formula; symmetry; system; measured; theory; remark; result
tetragonal Ta2MoPd; P4/mmm; scandium substituting for tantalum (ScTa), 1 out of 16; -; HISS; -; near-Fermi-level density of states (DOS, window half-width ≈ 0.4 eV) 0.585 states/eV per atom
tetragonal Mg2Sc3Zr; P4/mmm; -; -; DFT-HSE06; -; calculated band gap 0.00 eV
Mn2ZnC; P63/mmc; neutral Zn vacancy, 32-atom cell, from the pure elements; -; PET-OMat-S (machine-learned potential); -; formation energy 1.69 eV
tetragonal CaAgZnSi2; I-4m2; neutral silver-site vacancy (VAg), 25-atom host supercell, chemical potentials taken from the elemental phases; -; DFT-r2SCAN; -; formation energy 0.88 eV
orthorhombic Y4CN; Imma; (110) facet, thickness t = 10.0 Å; -; TM; -; workfunction 2.77 eV
tetragonal Rh4Pt5Zn; P4/mmm; (101) facet, thickness t = 10.8 Å; -; DFT-r2SCAN; doubtful: it includes the strain energy of another functional's geometry; surface energy γ 2.12 J/m^2
orthorhombic PbO2; Pnma; -; PbO2 (plattnerite, P42/mnm): formation enthalpy -277.4 kJ/mol (298.15 K); MS-B86bl; doubtful: it includes the strain energy of another functional's geometry; heat of formation -0.57 eV per atom
tetragonal PbTiO3; -; -; bulk modulus 82.4 GPa (tetragonal perovskite, Birch-Murnaghan fit, K0' assumed 4.0, X-ray diffraction compression); DFT-PBEsol; -; bulk modulus K 81 GPa
MgTaPt2; P4/mmm; (110) surface, 10.1 Å film; -; rev-vdW-DF2; doubtful: it includes the strain energy of another functional's geometry; surface energy γ 2.13 J/m^2
Zr4C3P; P63/mmc; neutral H interstitial, 48-atom cell, from the pure elements; -; PET-OMAD-S (machine-learned potential); -; formation energy 0.43 eV
SrAl2O4; C2; -; SrAl2O4 (P21): volume 13.71 Å³/atom (diffraction); DFT-r2SCAN; -; mean atomic volume 13.8 Å³/atom
trigonal Rh7Ni2; P-31m; -; -; vdW-DF-C09; doubtful: it includes the strain energy of another functional's geometry; heat of formation 0.06 eV per atom
rhombohedral Ti4SnTe8; R-3m; antimony substituting for tellurium (SbTe) (4-fold site), 1 out of 16; -; DFT-PBEsol; -; calculated E_LUMO − E_HOMO 0.000 eV
tetragonal DyRh2Si2; I4/mmm; -; -; DFT-r2SCAN; -; net magnetic moment μ 0.96 μB per atom
tetragonal Y2CoNiB2N2; P-4m2; cadmium substituting for cobalt (CdCo), 1 out of 4; -; DFT-r2SCAN; -; near-Fermi-level density of states (DOS, window half-width ≈ 0.4 eV) 0.348 states/eV per atom
trigonal HfTa5N6; P-3m1; boron substituting for nitrogen (BN) (site 3 of 3), 1 out of 24; -; DFT-PBEsol; -; substitution energy 2.32 eV
tetragonal Hf2NbCN2; I4mm; (100) facet, thickness t = 9.5 Å; -; DFT-PBEsol; -; near-Fermi-level density of states (DOS, window half-width ≈ 0.2 eV) 0.401 states/eV per atom
monoclinic HfTiSe3Te; P21/m; neutral interstitial copper (Cu(i)), 24-atom host supercell, chemical potentials taken from the elemental phases; -; rVV10; -; formation energy 0.39 eV
tetragonal Sr2MgRhO6; I4/m; (100) facet, thickness t = 5.5 Å; -; DFT-r2SCAN; not the ground state; highest spin magnetic moment among all atomic sites 1.050 μB
delafossite CuAlO2; R-3m; iridium substituting for copper (IrCu), 1 out of 16; -; HLE16; -; "total spin magnetic moment of the cell 2.006 μB; highest spin magnetic moment among all atomic sites 1.279 μB"
orthorhombic MnFe6CoB4; Cmm2; neutral boron-site vacancy (VB) (next to 2 B and 8 Fe), 36-atom host supercell, chemical potentials taken from the elemental phases; -; DFT-PBEsol; -; formation energy 1.97 eV
rhombohedral CuAlF6; R-3; -; -; SOGGA; -; net magnetic moment μ 0.25 μB per atom
PtTe2; P63mc; sheet, 2 layers; PtTe2 (1T, P-3m1): work function 4.65 eV (single crystal, (001) face, ultraviolet photoelectron spectroscopy); SG4; -; workfunction 4.12 eV
Zn8SSeTe6; Pmm2; -; -; DFT (LDA); -; "calculated maximum gap around the Fermi energy 0.971 eV; calculated E_LUMO − E_HOMO 0.971 eV"
WMo8; I4/mmm; neutral Mo vacancy (next to 6 Mo and 2 W), 27-atom cell, W-rich; -; DFT-HSE06; doubtful: it includes the strain energy of another functional's geometry; formation energy 3.93 eV
cubic Ca6TaO8; Fm-3m; -; -; DFT-PBEsol; -; heat of formation -2.99 eV per atom
tetragonal Zn4S2SeTe; P-4m2; neutral sulfur-site vacancy (VS), 32-atom host supercell, chemical potentials taken from the elemental phases; -; DFT (LDA); doubtful: it includes the strain energy of another functional's geometry; formation energy 3.95 eV
CaMo2Ge2C; P4/mmm; neutral Ca-on-Mo antisite, 24-atom cell; -; DFT-PBEsol; -; near-Fermi-level density of states (DOS, window half-width ≈ 0.4 eV) 0.469 states/eV per atom
monoclinic Cu2ZnAl2; P2/c; gallium substituting for zinc (GaZn), 1 out of 6; -; SOGGA; doubtful: it includes the strain energy of another functional's geometry; substitution energy -0.17 eV
Cd3ZnS3Te; P3m1; (11-20) surface, 10.3 Å film; -; OFR2; doubtful: it includes the strain energy of another functional's geometry; surface energy γ 0.23 J/m^2
InRhO3 perovskite; -; (100) facet, thickness t = 10.8 Å; -; MACE-MPA-0+D3(BJ) (machine-learned potential); -; surface energy γ 1.45 J/m^2
hexagonal Sr3InO; P63/mmc; -; -; DFT-PBEsol; -; bulk modulus K 34 GPa